First-principles data

PET-OMat-S (machine-learned potential) predicts that Al6RhRuW4 [P-3m1, No. 164] has an elastic constant C44 of 110.3 GPa, a Poisson's ratio from the Hill-averaged bulk and shear moduli of 0.247, a v_L (polycrystal) of 5.718 km s⁻¹, a speed of sound (shear waves, polycrystal) of 3.314 km s⁻¹ and a Debye characteristic temperature from elastic data of 448.0 K.

PET-OMat-S (machine-learned potential) gives CuNi2S4V [P-42m, No. 111] an elastic constant C44 of 14.42 GPa, a Poisson's ratio from the Hill-averaged bulk and shear moduli of 0.278, a v_L (polycrystal) of 4.178 km s⁻¹, a speed of sound (shear waves, polycrystal) of 2.316 km s⁻¹ and a Debye characteristic temperature from elastic data of 289.8 K.

EAM (force field) gives FeCo2Ni9 [P4/mmm] an elastic constant C44 of 119.0 GPa, a Poisson's ratio from the Hill-averaged bulk and shear moduli of 0.308, a v_L (polycrystal) of 5.586 km s⁻¹, a speed of sound (shear waves, polycrystal) of 2.944 km s⁻¹ and a Debye characteristic temperature from elastic data of 440.7 K.

PBEsol predicts that CdNiPdSc [F-43m, No. 216] has an elastic constant C44 of 62.15 GPa and a Poisson's ratio from the Hill-averaged bulk and shear moduli of 0.409.

SevenNet-0 (machine-learned potential) predicts that CoSi2V2 [P4/mbm, No. 127] has an elastic constant C44 of 95.93 GPa, a Poisson's ratio from the Hill-averaged bulk and shear moduli of 0.349, a v_L (polycrystal) of 6.917 km s⁻¹, a speed of sound (shear waves, polycrystal) of 3.332 km s⁻¹ and a Debye characteristic temperature from elastic data of 479.6 K.

vdW-DF2 gives Bi2O6PdSr [R3, No. 146] (remark: doubtful: the cell is unstable against strain in DFT) an elastic constant C44 of 36.71 GPa, a Poisson's ratio from the Hill-averaged bulk and shear moduli of 0.410, a v_L (polycrystal) of 3.968 km s⁻¹, a speed of sound (shear waves, polycrystal) of 1.547 km s⁻¹ and a Debye characteristic temperature from elastic data of 205.7 K.

PBEsol gives Y4CGa2 [I4/mmm] an elastic constant C44 of 14.44 GPa, a Poisson's ratio from the Hill-averaged bulk and shear moduli of 0.313, a v_L (polycrystal) of 4.641 km s⁻¹, a speed of sound (shear waves, polycrystal) of 2.420 km s⁻¹ and a Debye characteristic temperature from elastic data of 282.1 K.

In experiments on TaC (face centered cubic, Fm-3m), the Poisson's ratio is 0.24. In experiments on TaC (rock salt, Fm-3m), the Debye temperature is 590 K (powder, calorimetric, specific heat). MACE-MPA-0 (machine-learned potential) predicts that WC-type TaC [P-6m2] has an elastic constant C44 of 39.75 GPa, a Poisson's ratio from the Hill-averaged bulk and shear moduli of 0.366, a v_L (polycrystal) of 5.513 km s⁻¹, a speed of sound (shear waves, polycrystal) of 2.536 km s⁻¹ and a Debye characteristic temperature from elastic data of 375.7 K.

MACE-MPA-0 (machine-learned potential) gives Ag6CaSn2 [P4/mmm, No. 123] an elastic constant C44 of 12.80 GPa, a Poisson's ratio from the Hill-averaged bulk and shear moduli of 0.402, a v_L (polycrystal) of 3.088 km s⁻¹, a speed of sound (shear waves, polycrystal) of 1.252 km s⁻¹ and a Debye characteristic temperature from elastic data of 150.3 K.

PET-OMat-S (machine-learned potential) gives AuNiPd2 [P3m1, No. 156] an elastic constant C44 of 39.88 GPa, a Poisson's ratio from the Hill-averaged bulk and shear moduli of 0.379, a v_L (polycrystal) of 4.091 km s⁻¹, a speed of sound (shear waves, polycrystal) of 1.804 km s⁻¹ and a Debye characteristic temperature from elastic data of 245.8 K.

MACE-MPA-0 (machine-learned potential) gives NaLaIn2Cl6 [R3] an elastic constant C44 of 5.20 GPa, a Poisson's ratio from the Hill-averaged bulk and shear moduli of 0.382, a v_L (polycrystal) of 2.524 km s⁻¹, a speed of sound (shear waves, polycrystal) of 1.104 km s⁻¹ and a Debye characteristic temperature from elastic data of 115.6 K.

PET-OMat-S (machine-learned potential) gives Be3Mg4S6Se [R3m, No. 160] an elastic constant C44 of 18.78 GPa, a Poisson's ratio from the Hill-averaged bulk and shear moduli of 0.320, a v_L (polycrystal) of 6.413 km s⁻¹, a speed of sound (shear waves, polycrystal) of 3.300 km s⁻¹ and a Debye characteristic temperature from elastic data of 407.3 K.